crystal & symmetry & case & functional & remark & result & expt. \\
\hline
orthorhombic YScInN$_3$ & Imm2 & (010) surface, 9.4 Å thick film & hybrid DFT (HSE06) & - & conduction band minimum below the vacuum level 2.02 eV & - \\
1T-titanium disulfide & - & neutral interstitial N atom (N$_{i}$), 27-atom supercell at +1% equibiaxial strain parallel to (0001), Ti-rich growth conditions & DFT (LDA) & doubtful: it includes the strain energy of another functional's geometry & formation enthalpy 0.76 eV & - \\
monoclinic zinc metagermanate (ZnGeO$_3$) & C2/m & - & DFT-PBEsol & - & mean atomic volume 11.2 Å³/atom & - \\
cubic bismuth (Bi) & Im$\bar{3}$m & - & DFT-PBEsol & - & a 3.915 Å; D$_{calc}$ 11.56 g cm⁻³; average nearest-neighbour interatomic distance 3.391 Å; mean interatomic distance between bismuth and its 8 nearest neighbouring atoms 3.391 Å & Bi (phase not stated): density 9.8 g/cm³ (solid phase) \\
γ-GaSe & R3m & sheet, 2 layers & SevenNet-0+D3(BJ) (machine-learned potential) & - & cleavage energy E$_{cl}$ 0.32 J/m2 & - \\
monoclinic AgCu$_4$Al$_5$ & C2/m & neutral missing Cu atom (v$_{Cu}$) (11-fold site), 30-atom host supercell, chemical potentials taken from the elemental phases & PET-MAD-S 1.6 (machine-learned potential) & - & formation enthalpy 1.06 eV & - \\
Ga2AsBi & R3m & (11-20) surface, 6.3 Å film & revPBE & doubtful: it includes the strain energy of another functional's geometry & E$_{surf}$ 0.25 J/m2 & - \\
monoclinic MgZn$_2$O$_3$ & C2/m & - & PBE+D3(BJ) & - & calculated energy band gap 1.57 eV & MgZn2O3 (alloy, P63mc): band gap 3.99 eV (film, optical transmission) \\
orthorhombic SnSiO$_4$ & C222$_1$ & Cl atom occupying an O lattice site (Cl$_{O}$) (site 2 of 2), 12.5% Cl substitution & DFT-PBEsol & doubtful & maximum site-projected spin moment 0.341 μ_B & - \\
trigonal In$_2$TeSe & P3m1 & atomically thin sheet, layer count 1 & HSE06@PBE & doubtful & conduction band minimum below the vacuum level 4.23 eV & - \\
hexagonal Ca$_3$Ag$_3$AsP$_2$ & P$\bar{6}$ & - & DFT-PBE & - & calculated energy band gap 0.00 eV & - \\
YNbO4 & P21/c & - & DFT-PBEsol & - & mean atomic volume 13.0 Å³/atom & YNbO4 (C2/c): volume 12.22 Å³/atom (diffraction) \\
trigonal CdZn$_2$S$_2$Se & P3m1 & (11$\bar{2}$0) surface, 3.9 Å thick film & HSE06@PBE & - & calculated lowest direct band-gap energy E$_{dir}$ 3.452 eV & - \\
palladium (Pd) & - & (110) surface, 4.1 Å thick film & DFT-PBEsol & - & E$_{surf}$ 2.01 J/m2 & Pd (fcc, Fm-3m): mean surface energy 2.1 J/m² \\
hexagonal TaNbC$_2$ & P$\bar{6}$m2 & (11$\bar{2}$0) surface, 7.3 Å thick film & DFT (r2SCAN) & - & E$_{vac}$ − E$_F$ 4.03 eV & - \\
orthorhombic Sn$_2$GeSiO$_8$ & Cmm2 & neutral missing O atom (v$_{O}$) (site 2 of 4), 24-atom simulation cell & DFT-PBEsol & - & maximum atomic displacement in the host lattice 0.587 Å & - \\